Calculated properties

calciborite (calcium metaborate) (Pccn, #56) by r2SCAN → volume per atom 10.3 A^3/atom; vs experiment: volume = 10.35 Å³/atom (diffraction)
CdYLa₆ (Fm-3m, #225) by r2SCAN → volume per atom 34.2 A^3/atom
Al₃Ga₇Sr₄Ge₁₃ (P-43n, #218) by r2SCAN → volume per atom 22.5 A^3/atom
Ga₈ON₇ (P3m1, #156) by r2SCAN → volume per atom 11.7 A^3/atom
ScSiS₃ (R-3, #148) by r2SCAN → volume per atom 22.2 A^3/atom
Ta₃As₂ (I4/mmm, #139) by r2SCAN+rVV10 → volume per atom 17.6 A^3/atom
Bi8Zr3Ti5O28 (P1) by r2SCANh → volume per atom 13.6 A^3/atom
ScSiTe (P-3m1, #164) by r2SCAN+D4 → volume per atom 24.3 A^3/atom
La2NiSe2S2 (I4/mmm) by r2SCAN → volume per atom 22.8 A^3/atom
Nd₃Ba₃NaSi₆O₂₀ (Ama2, #40) by r2SCAN → volume per atom 15.3 A^3/atom
Ca3ErO4 (Pm-3m) by r2SCAN → volume per atom 13.4 A^3/atom
GaBe₂F₇ (R-3, #148) by r2SCAN → volume per atom 12.9 A^3/atom
In₁₃K₃As₁₀ (R3m, #160) by r2SCAN+rVV10 → volume per atom 29.1 A^3/atom
Nd2NiPdO5 (P2/m) by r2SCAN → volume per atom 13.0 A^3/atom
bismuth pyrotitanate (Bi₂Ti₂O₇) (P2₁2₁2₁, #19) by r2SCAN+rVV10 → volume per atom 12.8 A^3/atom
germanium oxide (GeO₂) (I-42d, #122) by r2SCAN → volume per atom 16.0 A^3/atom; vs experiment: GeO2 (P42/mnm): volume = 9.20 Å³/atom (diffraction)
olivine-type dicalcium germanate by HSE06 → volume per atom 14.5 A^3/atom; vs experiment: volume = 14.46 Å³/atom (295 K, diffraction)
Hg2MoO4 (P2/c) by HSE06 → volume per atom 21.6 A^3/atom
TiW2Be2C4 (R-3m), no spin by HSE06 → volume per atom 8.9 A^3/atom
Pb₂Sb₂Si₂O₉ (P2₁/c, #14) by r2SCAN → volume per atom 17.8 A^3/atom
CdPb₃O₄ (P-43n, #218) by r2SCAN → volume per atom 17.8 A^3/atom
CdGeTeO₆ (P312, #149) by HSE06 → volume per atom 12.0 A^3/atom
Ba3V2Se8 (I-43d) by r2SCAN → volume per atom 32.8 A^3/atom
Pb₂GeTa₄O₁₃ (P2₁, #4) by r2SCAN → volume per atom 14.8 A^3/atom
lanthanum hexaboride (LaB₆) (Pm-3m, #221) by r2SCAN → volume per atom 10.2 A^3/atom; vs experiment: volume = 10.26 Å³/atom (diffraction)
Co₂MnZrAs₂ (I-42d, #122) by r2SCAN → volume per atom 15.5 A^3/atom
gamma-InSe (R3m) by r2SCAN+rVV10 → volume per atom 29.4 A^3/atom
CdKAs (P6₃/mmc, #194) by r2SCAN+rVV10 → volume per atom 28.9 A^3/atom
Mn6Al9Si (P4/mmm) by r2SCAN → volume per atom 13.8 A^3/atom
NbTi₄N₄ (P3m1, #156) by r2SCAN → volume per atom 10.6 A^3/atom
Be₈Ni₄Ge (I4/m, #87) by r2SCAN → volume per atom 9.0 A^3/atom
PH₂F₆B (P1, #1) by r2SCAN+rVV10 → volume per atom 11.1 A^3/atom